Formula; Symmetry; expt.; Method; Result
Ba2ZrTiS6; P21/c; -; HSE06; calculated least direct gap 1.21 eV
K2LuInSe4; R-3m; -; HSE06; calculated least direct gap 2.32 eV
VSbO4; C2; -; HSE06; calculated least direct gap 2.82 eV
LiO₄Tc; Fd3̄m, no. 227; -; PBEsol; calculated least direct gap 3.33 eV
Cl₂F₂GeSn; P2₁, no. 4; -; HSE06; calculated least direct gap 4.53 eV
CuKO₂; Cmcm, no. 63; -; HSE06; "calculated least direct gap 3.40 eV; density 3.18 g/cm³; energy above competing phases -53 meV/atom"
zavaritskite (BiFO); P4/nmm, no. 129; band gap = 3.93 eV (powder, diffuse reflectance); HSE06; calculated least direct gap 4.51 eV
KHgF3; R3c; -; HSE06; calculated least direct gap 2.88 eV
KS₄SiY; P2₁, no. 4; -; HSE06; calculated least direct gap 3.91 eV
Li₃NbO₄; I4̄2m, no. 121; -; r²SCAN; calculated least direct gap 5.84 eV
CdTi(BO3)2; R-3; -; HSE06; calculated least direct gap 4.58 eV
Br₃CaCs; P6₃/mmc, no. 194; -; HSE06; calculated least direct gap 5.49 eV
CuBr; Fm-3m; CuBr (zinc blende, F-43m): band gap = 3.05 eV (298 K); HSE06; calculated least direct gap 3.71 eV
ReAsTe; Pmn21; -; HSE06; "calculated least direct gap 0.26 eV; calculated band gap with spin-orbit coupling 0.00 eV"
FHgI; R3m, no. 160; -; HSE06; calculated least direct gap 3.16 eV
O₇PbW₂; Fmm2, no. 42; -; r²SCAN; calculated least direct gap 2.07 eV